{"formula": "copper indium gallium telluride (CuInGa4Te8)", "sg": "P-42m", "xc": "DFT (PBEsol)", "frequency of the lowest Γ-point optical mode (negative values denote imaginary frequencies) [cm⁻¹]": 38.59, "average lattice thermal conductivity at 300 K [W/(m K)]": 3.021, "phonon thermal conductivity κph in the plane normal to c at 300 K [W/(m K)]": 3.328, "phonon thermal conductivity along the c-axis at 300 K [W/(m K)]": 2.409, "orientation-averaged phonon thermal conductivity at 300 K for isotopically pure material [W/(m K)]": 3.065}
{"formula": "Ba2AlTaO6", "sg": "Fm-3m", "xc": "DFT (PBEsol)", "Hill shear modulus [GPa]": 104.6, "Hill-averaged Young's modulus [GPa]": 261.8, "VRH Poisson's ratio": 0.252, "longitudinal sound velocity vl (polycrystalline) [km s⁻¹]": 6.405, "shear sound speed (polycrystalline) [km s⁻¹]": 3.690}
{"formula": "Ag2O3 (silver(III) oxide)", "sg": "Fdd2", "xc": "HSE06 hybrid DFT", "remark": "without LO-TO splitting", "maximum zone-center phonon frequency (no LO-TO splitting) [cm⁻¹]": 605}
{"formula": "TiSe2 (titanium diselenide)", "sg": "P2_1/c", "xc": "SevenNet-0+D3(BJ) (machine-learned potential)", "remark": "doubtful: it relaxed to a cell whose proportions differ from the given one's by over 8%", "E_form [eV/atom]": -1.03}
{"formula": "NaY2AgSe4", "sg": "P2/m", "case": "-2% uniaxial strain along [010]", "xc": "r2SCAN meta-GGA", "remark": "without LO-TO splitting", "maximum zone-center phonon frequency (no LO-TO splitting) [cm⁻¹]": 223}
{"formula": "CuAl2O4", "sg": "Fd-3m", "xc": "r2SCAN+D3(BJ)-ATM", "degree of spin polarisation around EF [%]": -96.99, "maximum site-projected spin moment [μ_B]": 0.672}
{"formula": "1T-tungsten disulfide", "sg": "P-3m1", "xc": "GFN1-xTB (tight binding)", "average DOS within approximately ±0.4 eV of the Fermi level [states/eV per atom]": 0.414, "highest phonon frequency at q = 0 for the cell used in the calculation [cm⁻¹]": 396.0}
{"formula": "Heusler Co2MnGa", "case": "uniaxial strain ∥ [111]: +4.5%, transverse dimensions constant", "xc": "HSE06 hybrid DFT", "remark": "doubtful; without LO-TO splitting", "maximum zone-center phonon frequency (no LO-TO splitting) [cm⁻¹]": 246, "experiment": "Co2MnGa (Fm-3m): highest zone-centre phonon = 260 cm⁻¹ (film, room-temperature infrared reflectance and transmittance)"}
{"formula": "CaPdAs2O6", "sg": "R3", "xc": "DFT (PBEsol)", "remark": "doubtful", "orientationally averaged refractive index in the long-wavelength limit": 2.280}
{"formula": "XeF2 (xenon difluoride)", "sg": "I4/mmm", "xc": "DFT-LDA", "E_form [eV/atom]": -0.85, "experiment": "formation enthalpy = -162.8 kJ/mol (solid, 298.15 K)"}
{"formula": "Lu-Y-In-Ga compound LuYInGa", "sg": "P4mm", "xc": "DFT (PBEsol)", "mean atomic volume [Å³ per atom]": 22.9}
{"formula": "V-Ni-Pd-Pt compound V8NiPd2Pt", "sg": "C2/m", "xc": "HSE06 hybrid DFT", "E_form [eV/atom]": -0.23}